DFT results

With DFT-r2SCAN, we obtain for rhombohedral ordered In0.5Al1.5O3 [R3, no. 146] a cell volume per atom of 9.4 Å³ per atom. With DFT-r2SCAN, we obtain for WCo6Ge [Fm-3m] a cell volume per atom of 11.4 Å³ per atom. With DFT-r2SCAN, we obtain for orthorhombic Sr5PtC2S2 [Cmcm, no. 63] a cell volume per atom of 27.4 Å³ per atom. Calculations on trigonal AlMo3O6 [P321, no. 150] with DFT-r2SCAN yield a cell volume per atom of 10.0 Å³ per atom. With r2SCAN+rVV10, we obtain for monoclinic Tl3SrBiTe4 [Cm, no. 8] a cell volume per atom of 37.4 Å³ per atom. Calculations on Ba4Sc3O10 [I4/mmm] with DFT-r2SCAN yield a cell volume per atom of 15.4 Å³ per atom. Calculations on monoclinic YMoAlC [C2/m, no. 12] with DFT-r2SCAN yield a cell volume per atom of 16.2 Å³ per atom. Calculations on YFeGe [P4/nmm] with DFT-r2SCAN yield a cell volume per atom of 19.2 Å³ per atom. With DFT-r2SCAN, we obtain for orthorhombic WGaSi [Cmce, no. 64] a cell volume per atom of 16.4 Å³ per atom. Calculations on triclinic Ge2WO5 [P1, no. 1] with DFT-r2SCAN yield a cell volume per atom of 14.9 Å³ per atom. Calculations on LaY2AlO6 [Cmc21] with DFT-r2SCAN yield a cell volume per atom of 13.8 Å³ per atom. Calculations on orthorhombic Mn2Ga6P [Cmm2, no. 35] with DFT-r2SCAN yield a cell volume per atom of 17.5 Å³ per atom. Calculations on Mn2Ni2SiAs [P-6] with DFT-r2SCAN yield a cell volume per atom of 12.8 Å³ per atom. Calculations on triclinic Fe2(SeO3)3 [P1, no. 1] with r2SCAN+U+rVV10 yield a cell volume per atom of 14.1 Å³ per atom. Experimentally, Fe2(SeO3)3 (P63/m) has a volume of 14.04 Å³/atom (293 K, diffraction). With DFT-r2SCAN, we obtain for monoclinic Ba5CuC2O2 [Pm, no. 6] a cell volume per atom of 29.2 Å³ per atom. Calculations on Ba4CoFeN4 [P-1] with DFT-r2SCAN yield a cell volume per atom of 21.9 Å³ per atom.